Calculated properties

TASK run on barium nickel oxide BaNiO3 (space group P63mc, #186) finished: calculated smallest valence-to-conduction band gap at the same k-point = 1.694 eV
DFT (PBEsol) run on CsBrF2 (space group R-3m), -0.75% biaxial strain in the (0001) plane finished: volume = 22.9 Å^3/atom
LDA (VWN) run on NiCu3In2 (space group P-3m1), -1.2% biaxial strain in the (10-10) plane finished: density of electronic states g(E) within roughly 0.2 eV on either side of the Fermi level = 0.326 states/eV per atom
PET-OMat-S (machine-learned potential) run on lanthanum silver antimonide LaAgSb2 (space group P4/nmm, #129) (remark: without LO-TO splitting) finished: highest phonon wavenumber at q = 0 (without LO–TO splitting) = 144 cm^-1 [measured: highest zone-centre phonon 151 cm⁻¹ (single crystal, 295 K, Raman)]
SevenNet-l3i5 (machine-learned potential) run on NaZrPO5 (space group C2/c, #15) (remark: without LO-TO splitting) finished: highest phonon wavenumber at q = 0 (without LO–TO splitting) = 1043 cm^-1
DFT (r2SCAN) run on GaAl2N2P (space group Cm), +1.2% biaxial strain in the (100) plane finished: longest Ga bond length in the first coordination shell = 2.040 Å, lattice strain perpendicular to the (100) planes = -0.608 %
DFT (r2SCAN) run on Ag2CdPbS2Se2 (space group Fmm2, #42) finished: volume = 27.0 Å^3/atom
DFT (r2SCAN) run on Sr2ZnPAs (space group Cmc21, #36) finished: calculated energy gap = 0.91 eV
PET-MAD-S 1.6 (machine-learned potential) run on RbLaO2 (space group R3m) finished: minimum optical phonon frequency ω_min at the Γ point (imaginary modes negative) = 47.03 cm^-1
PET-OMAD-S (machine-learned potential) run on AlB3P3As (space group Pm) finished: volume = 14.1 Å^3/atom
DD-PBE0+SOC run on beryllium magnesium zinc telluride BeMgZn2Te4 (space group P-42m, #111) finished: calculated smallest valence-to-conduction band gap at the same k-point = 2.285 eV
rVV10 run on zirconium tantalum tin sulfide ZrTaSnS6 (space group P3m1, #156), at 3 GPa finished: density of electronic states g(E) within roughly 0.2 eV on either side of the Fermi level = 0.295 states/eV per atom
SG4 run on In4NPSbAs (space group I-4, #82) finished: Γ-point frequency of the computational cell's topmost phonon branch = 481.9 cm^-1, energy of mixing ΔE_mix (reference states: In4NPAs2 and In4NPSb2, both in space group I-4) = -3.104 meV/atom
DFT (PBEsol) run on rubidium potassium calcium phosphide RbKCa2P2 (space group P4mm, #99) finished: minimum optical phonon frequency ω_min at the Γ point (imaginary modes negative) = 50.75 cm^-1, average high-frequency dielectric constant = 5.597, n∞ (orientational average) = 2.366
HISS run on calcium zinc silicide CaZnSi (space group I41md, #109) finished: density of electronic states g(E) within roughly 0.2 eV on either side of the Fermi level = 0.276 states/eV per atom, isotropic shear modulus μ (Hill approximation) = 37.52 GPa, aggregate Young's modulus Y (VRH) = 93.18 GPa, single-crystal elastic constant C11 = 95.47 GPa, single-crystal elastic constant C12 = 45.62 GPa, single-crystal elastic constant C13 = 23.98 GPa
hybrid DFT (HSE06) run on MgZnSiS4 (space group Imma) finished: calculated energy gap = 1.75 eV
BEEF-vdW run on intermetallic AuBi (space group Cmcm, #63) finished: volume = 28.1 Å^3/atom
MS-B86bl run on CdZnSSe (space group P3m1, #156) finished: calculated energy gap = 1.46 eV [measured: Cd0.5Zn0.5S0.5Se0.5 (wurtzite, P63mc): band gap 2.43 eV (film, 300 K, optical transmission)]
DFT (PBEsol) run on iridium tin telluride IrSnTe4 (space group P-1, #2) finished: volume = 27.2 Å^3/atom
optPBE-vdW run on Pt2Se3Te (space group P3m1, #156), -2% uniaxial strain along [1-100] finished: density of electronic states g(E) within roughly 0.2 eV on either side of the Fermi level = 0.293 states/eV per atom, strain-induced change in total energy = 2.825 meV/atom, uniaxial tensile stress (negative in compression) = -1.925 GPa
MACE-MPA-0 (machine-learned potential) run on intermetallic MnFe2Al3 (space group Cmmm, #65) finished: volume = 15.1 Å^3/atom
DFT (PBEsol) run on Ba2NbS2Se2 (space group I4/mmm, #139) finished: density of electronic states g(E) within roughly 0.2 eV on either side of the Fermi level = 0.518 states/eV per atom, isotropic shear modulus μ (Hill approximation) = 30.85 GPa, aggregate Young's modulus Y (VRH) = 79.71 GPa, single-crystal elastic constant C11 = 142.4 GPa, single-crystal elastic constant C12 = 40.70 GPa, single-crystal elastic constant C13 = 27.88 GPa
DFT (PBEsol) run on Hg4S3Te (space group Pmn21, #31) finished: volume = 27.4 Å^3/atom
DFT (LDA) run on hafnium lead oxide Hf3PbO8 (space group P-43m, #215) finished: average high-frequency dielectric constant = 5.807, n∞ (orientational average) = 2.410, optical anisotropy Δn (ne − no) = 0.000
SevenNet-0 (machine-learned potential) run on intermetallic Pd3Au (space group I4/mmm, #139) finished: volume = 16.1 Å^3/atom
r²SCAN+SOC run on intermetallic ZnCuAg4 (space group C2/m, #12) finished: volume = 15.8 Å^3/atom
DFT (PBEsol) run on Hf2N2S (space group Immm, #71) finished: minimum optical phonon frequency ω_min at the Γ point (imaginary modes negative) = 93.79 cm^-1, κl,avg (300 K) = 15.32 W/mK, average κL at room temperature (isotopically pure) = 15.48 W/mK
DFT (r2SCAN) run on CdZn3SSe3 (space group P3m1, #156), on the lattice of MgZn3SSe3 (remark: without LO-TO splitting) finished: highest phonon wavenumber at q = 0 (without LO–TO splitting) = 326 cm^-1
DFT (LDA) run on tungsten oxide WO3 (space group Pm-3m, #221), +6.75% shear strain between [001] and [110] finished: calculated energy gap = 0.51 eV [measured: unstrained WO3 (P21/c): band gap 2.75 eV (crystalline)]
hybrid DFT (HSE06) run on intermetallic BaSr2Cu (space group P4mm, #99) (remark: doubtful) finished: Fermi velocity averaged over the Fermi surface = 2.716 10⁵ m/s
DFT (r2SCAN) run on indium tin antimonide InSnSb (space group P63mc, #186), +1.2% uniaxial strain along [0001] finished: volume = 30.1 Å^3/atom
HSE06+D3(BJ) run on tantalum sulfide TaS2 (space group R-3m, #166), +2.25% shear strain between [11-20] and [1-100] (remark: doubtful: the k-mesh, or the interpolation on it, may be too coarse) finished: density of electronic states g(E) within roughly 0.2 eV on either side of the Fermi level = 0.385 states/eV per atom